SCAN run on WGe2 (P6222) finished: formation energy per atom = 0.17 eV atom⁻¹
SCAN run on rutile-type tungsten(IV) oxide finished: volume = 11.0 A^3/atom; vs experimental value: WO2 (P21/c): volume = 11.09 Å³/atom (diffraction)
MACE-MPA-0 (machine-learned potential) run on CaRuIn (#62) finished: volume = 22.5 A^3/atom
SevenNet-l3i5 (machine-learned potential) run on NaBe4As3 (R-3m) finished: formation energy per atom = -0.26 eV atom⁻¹
r2SCAN+D3(BJ) run on HP1-silicon(IV) sulfide, -3.6% [001] uniaxial strain finished: total energy per atom referenced to zero strain = 5.252 meV atom⁻¹, uniaxial tensile stress (negative in compression) = -1.897 GPa
HISS run on Cd3PbSe2Te2 (#42) finished: volume = 33.8 A^3/atom
PBEsol run on Zr2RuPt3Si4 (P-4m2), at 5 GPa finished: volume = 15.4 A^3/atom
B3LYP run on Cs4CdIn2Cl12 (#166), lattice fixed to that of Cs4CdBi2Cl12 finished: calculated band gap = 3.34 eV
PBEsol run on CrCo2Ge (#123), (110) biaxial strain, ε = -1.6% finished: volume = 11.3 A^3/atom
BEEF-vdW run on TaWMoS6 (#8) (remark: doubtful: the average over energy may be far from the value at the Fermi level itself, and can even change the other way) finished: density of states within about 0.2 eV of the Fermi energy = 0.312 states/eV per atom
r2SCAN run on SrCaPt4Sb4 (P4mm), +3% biaxial strain in the (001) plane finished: lattice strain perpendicular to the (001) planes = -3.784 %
WC run on Cu7Al (#225) finished: density of states within about 0.2 eV of the Fermi energy = 0.254 states/eV per atom
MACE-MPA-0 (machine-learned potential) run on Cu2GaAlS4 (P1) finished: energy relative to the ordered I-42m structure = 35.30 meV atom⁻¹
PET-OMat-S (machine-learned potential) run on Ga2Al4N3As3 (#156) (remark: without LO-TO splitting) finished: highest-frequency Γ mode without LO–TO splitting = 688 cm-1
r2SCAN run on CrIrZn4 (#12) (remark: not the ground state) finished: volume = 13.8 A^3/atom
HSE06 run on MnFe3Ni12 (#123), +1% axial strain along [110] at fixed cross-section finished: calculated band gap = 0.00 eV
PBEsol+DMFT run on Ni3In2Bi (#187) finished: largest persistent d-electron local moment in the paramagnet = 0.069 Bohr magnetons, largest instantaneous d-shell magnetic moment = 0.963 Bohr magnetons, quasi-particle mass in units of the bare band mass = 1.302
r2SCAN run on Rb5RhTeO2 (#123), lattice fixed to that of Rb5RhSeO2 finished: bulk modulus = 27 GPa
SCAN+rVV10 run on ordered Mo0.5W0.5Ge2 (#22) finished: density of states within about 0.2 eV of the Fermi energy = 0.412 states/eV per atom
HSE06 run on ordered Mg0.125Cd0.875S0.5Se0.5 (#156) finished: calculated band gap = 1.74 eV
B3PW91 run on RbTlAg2Te2 (P-3m1) finished: calculated band gap = 1.47 eV
r2SCAN run on Sr2Pd2Al (Fdd2), +1% biaxial strain in the (001) plane finished: density of states within about 0.2 eV of the Fermi energy = 0.512 states/eV per atom, total energy per atom referenced to zero strain = 1.397 meV atom⁻¹, average in-plane stress (σxx + σyy)/2 (tensile > 0) = 0.950 GPa
PBEsol run on MgScTi4Ni6 (I4/mmm), -1.6% uniaxial strain along [110] finished: density of states within about 0.4 eV of the Fermi energy = 1.044 states/eV per atom, total energy per atom referenced to zero strain = 1.022 meV atom⁻¹, uniaxial tensile stress (negative in compression) = -1.408 GPa
r2SCAN+rVV10 run on Tl3MnCl5 (#140) finished: volume = 27.6 A^3/atom